Computed values

Within HSE06 hybrid DFT, Ruddlesden-Popper Sr3Fe2O6 ([001]–[110] shear strain: +3%) (remark: not the ground state; doubtful) is found to have a theoretical bandgap of 1.26 eV.
Within DFT-LDA, Ta2CB (P-6m2) (remark: without LO-TO splitting) is found to have a maximum zone-center phonon frequency (no LO-TO splitting) of 731 cm^-1.
Within DFT (PBEsol), K2TeBr4I2 (I4/m, tetragonal) ((001) biaxial strain, ε∥ = +3%, ε⊥ = 0) (remark: without LO-TO splitting) is found to have a maximum zone-center phonon frequency (no LO-TO splitting) of 179 cm^-1.
Within rVV10, AuC2N3 (Cmcm, orthorhombic) is found to have a formation energy from the elements of 0.34 eV/atom.
Within optB88-vdW, TiRuSi (I4mm, tetragonal) is found to have a formation energy from the elements of -0.56 eV/atom.
As measured, HfPtSi (Pnma) has a volume of 15.91 Å³/atom (diffraction). Within BEEF-vdW, HfPtSi (Pnma, orthorhombic) is found to have a cell volume per atom of 16.3 Å³ per atom.
Within HSE06 hybrid DFT, AlBN2 (P3m1, trigonal) is found to have a theoretical bandgap of 5.47 eV.
When Ni3S2 (R32) is measured, the highest zone-centre phonon is 351 cm⁻¹ (Raman). Ni3S2 (R32, rhombohedral) was studied in HISS (remark: without LO-TO splitting), where its maximum zone-center phonon frequency (no LO-TO splitting) equals 365 cm^-1.
Within PET-OMAD-S (machine-learned potential), Al2GaBAs4 (Pmm2, orthorhombic) is found to have a cell volume per atom of 20.3 Å³ per atom.
Within HSE06 hybrid DFT, Sb2Al3P5 (I-4m2) (at 3 GPa) is found to have a N(E) within ~0.2 eV of EF of 0.111 states/eV per atom.
MgZr2Rh (P4mm, tetragonal) (uniaxial strain ∥ [110]: +1.5%) was studied in HSE06 hybrid DFT, where its theoretical bandgap equals 0.00 eV.
Hf2S (P63/mmc, hexagonal) (-1.5% (0001) biaxial strain) was studied in r2SCAN meta-GGA (remark: doubtful), where its N(E) within ~0.2 eV of EF equals 0.466 states/eV per atom.
Within r2SCAN meta-GGA, Sb3AlN3P (P3m1) is found to have a mass density of 4.641 g/cm^3, a mean nearest-neighbor separation of 2.164 Å, a length of lattice vector a of 3.323 Å, a c-axis lattice parameter of 17.41 Å and an average first-shell bond length around the Sb site of 2.442 Å.
Within HSE06+D3(BJ), NbTe2Br2 (P-1) (+1.5% biaxial strain in the (001) plane) is found to have a theoretical bandgap of 1.14 eV.
Within DFT (PBEsol), cubic inverse perovskite Sr3SiO (remark: without LO-TO splitting) is found to have a maximum zone-center phonon frequency (no LO-TO splitting) of 284 cm^-1.
SrCd2F6 (P-31m, trigonal) was studied in B3LYP+SOC, where its theoretical direct band gap equals 6.629 eV.